Computed values

We ran B3LYP on TiSiC₂ (R3m) (under biaxial strain of +1.5% in the (0001) plane) and found that its theoretical band-gap energy is 2.56 eV. When LiYSeTe (P3m1) is calculated with HSE, the theoretical Eg (direct) is 2.676 eV. When anhydrous magnesium chloride (P4̄m2) is calculated with LDA, the G_VRH is 7.51 GPa, the E_VRH is 19.92 GPa, the E − E(R3̄m) is 151.3 meV/atom and the Poisson's ratio (Voigt–Reuss–Hill average) is 0.325. When IrCoAl2 (P4/mmm) (+3.6% uniaxial strain along [001], other dimensions held) is calculated with GGA-PBEsol, the nearest-neighbor distance averaged over all atoms is 2.529 angstrom, the min. Co–1NN distance is 2.503 angstrom and the maximum distance from Co to its first-shell neighbors is 2.503 angstrom. We ran GGA-PBE on ordered Ta₀.₂₅Nb₀.₇₅Bi (Pmm2) (+2% uniaxial deformation along [001]) (remark: doubtful) and found that its DOS near EF (about ±0.2 eV) is 0.320 states/eV per atom. When TiSi₂O₆ (C2) (-1% uniaxial deformation along [010]) is calculated with GGA-PBEsol (remark: doubtful), the me* is 6.23 m0. We ran PET-MAD-S 1.6 (machine-learned potential) on elemental silicon (C2/m) (+1.2% uniaxial deformation along [100]) and found that its average volume per atom is 21.2 Å³/atom. In the lab, unstrained Si (Fd-3m) shows a volume of 20.02 Å³/atom (diffraction). When In₄Al₂N₅P (Cm) is calculated with r2SCAN+rVV10, the DOS near EF (about ±0.4 eV) is 0.054 states/eV per atom. We ran GGA-PBE on GeSc₂SeTe₃ (Imm2) (under biaxial strain of +4.5% in the (100) plane) and found that its maximum distance from Se to its first-shell neighbors is 2.932 angstrom and its (100) out-of-plane strain is -1.034 %. When TiW (Cmmm) (+1.2% uniaxial deformation along [001]) is calculated with EAM (force field), the lowest zone-center optical phonon frequency (negative if imaginary) is 93.29 cm⁻¹. When β-copper monochloride (under biaxial strain of +0.5% in the (0001) plane) is calculated with GGA-PBE, the (0001) out-of-plane strain is -0.506 %. When cubic tripotassium bismuthide (Fm3̄m) is calculated with GGA-PBEsol, the lowest zone-center optical phonon frequency (negative if imaginary) is 55.80 cm⁻¹. We ran PBE+D3(BJ) on dibismuth tritelluride (R3̄m) (under biaxial strain of +0.75% in the (0001) plane) and found that its theoretical Eg (direct) is 0.196 eV. When unstrained Bi2Te3 (R-3m) is measured, the smallest direct gap is 0.18 eV. When rock-salt HfC (Fm-3m) (+1% biaxial strain in the (110) plane, other dimensions held) is calculated with GGA-PBEsol, the DOS near EF (about ±0.2 eV) is 0.144 states/eV per atom and the mean in-plane stress (negative in compression) is 5.999 GPa. When SrAl2B2O7 (R32) is calculated with GGA-PBEsol, the average volume per atom is 14.0 Å³/atom. Experiment gives it a volume of 13.84 Å³/atom (diffraction). We ran GGA-PBE on Si7C4Ge3 (Cm) (+3% uniaxial strain along [001], other dimensions held) and found that its DOS near EF (about ±0.4 eV) is 0.134 states/eV per atom, its strain-induced change in total energy is 7.616 meV/atom and its uniaxial normal stress (compression negative) is 6.074 GPa. When TlInV₂O₆ (R3̄) (R3̄ chemical order, 100% hetero-pairs) is calculated with optB86b-vdW (remark: doubtful: it includes the strain energy of another functional's geometry), the energy relative to the R3 ordering is 9.706 meV/atom. When LaHg₂ (P6/mmm) (-3% biaxial strain in (0001), no Poisson relaxation) is calculated with GGA-PBE, the DOS near EF (about ±0.2 eV) is 0.776 states/eV per atom, the average vF is 4.861 10⁵ m/s, the strain-induced change in total energy is 26.03 meV/atom and the mean in-plane stress (negative in compression) is -5.668 GPa. We ran GGA-PBEsol on Cs₃BrI₂ (I4/mmm) and found that its elastic modulus C13 is 2.83 GPa, its elastic modulus C33 is 26.54 GPa and its elastic modulus C44 is 2.37 GPa. We ran GGA-PBE on Na₃AsSe₄ (P4̄2₁c) and found that its theoretical band-gap energy is 0.44 eV. We ran rev-vdW-DF2 on FeSe (Cmme) (-1.5% uniaxial strain along [010]) and found that its DOS near EF (about ±0.4 eV) is 0.679 states/eV per atom, its largest on-site spin moment is 1.344 Bohr magnetons, its strain-induced change in total energy is 1.806 meV/atom and its uniaxial normal stress (compression negative) is -2.083 GPa. We ran GGA-PBE on B1 titanium(IV) carbide and found that its DOS near EF (about ±0.2 eV) is 0.150 states/eV per atom, its average vF is 5.697 10⁵ m/s, its G_VRH is 178.9 GPa, its E_VRH is 434.1 GPa, its elastic modulus C11 is 513.5 GPa and its elastic modulus C12 is 121.2 GPa. When it is measured, the shear modulus is 193 GPa (298 K), the Young's modulus is 430 GPa (whisker), the C11 is 500 GPa (NaCl structure) and the C12 is 110 GPa (single crystal). When cobalt monosilicide (Pnma) is calculated with GGA-PBEsol, the calculated density is 6.349 g/cm3, the nearest-neighbor distance averaged over all atoms is 2.264 angstrom, the a-axis length is 5.300 angstrom, the unit-cell edge length b is 2.884 angstrom, the lattice parameter c is 5.957 angstrom and the Co-site bond length averaged over the 10 nearest neighbours is 2.482 angstrom. As measured, CoSi (cubic, P213) has a density of 6.6 g/cm³. We ran GGA-PBE on CdHgZn₂Se₄ (P3m1) (under biaxial strain of +1% in the (112̄0) plane) and found that its a-axis length is 4.240 angstrom, its lattice parameter c is 14.08 angstrom, its calculated density is 5.809 g/cm3, its nearest-neighbor distance averaged over all atoms is 2.552 angstrom, its min. Hg–1NN distance is 2.678 angstrom and its maximum distance from Hg to its first-shell neighbors is 2.693 angstrom. When ordered Mg₀.₃₇₅Zn₀.₆₂₅O (Pm) (-2% uniaxial deformation along [001]) is calculated with rigid-ion Morse (force field), the average volume per atom is 11.7 Å³/atom. When ordered Ge₀.₂₅Si₀.₇₅ (C2/m) (-1.5% uniaxial deformation along [100]) is calculated with GGA-PBE, the strain-induced change in total energy is 2.450 meV/atom and the uniaxial normal stress (compression negative) is -2.449 GPa. When BaCoAgIn2 (I4mm) is calculated with GGA-PBE (remark: doubtful), the net magnetization is 0.14 μ_B/atom. We ran MACE-MPA-0+D3(BJ) (machine-learned potential) on Ba3ZrHf2O9 (Cmmm) (remark: without LO-TO splitting) and found that its maximum zone-center phonon frequency (no LO-TO splitting) is 760 cm⁻¹. When Hf₂ZrSiO₈ (Amm2) is calculated with MACE-MPA-0 (machine-learned potential), the average volume per atom is 11.2 Å³/atom. When YScInN3 (C2/m) (C2/m order with 71% unlike pairs) is calculated with GGA-PBEsol, the average volume per atom is 12.8 Å³/atom. We ran LDA on VSn₂S₅Se (P3m1) (-2.4% uniaxial deformation along [11̄00]) and found that its DOS near EF (about ±0.2 eV) is 0.224 states/eV per atom, its spin polarisation of the electronic states near the Fermi level is 84.95 % and its largest on-site spin moment is 1.060 Bohr magnetons. When RbZn₄As₃ (P4/mmm) (under biaxial strain of +1.5% in the (001) plane) is calculated with GGA-PBE, the lowest zone-center optical phonon frequency (negative if imaginary) is 30.36 cm⁻¹.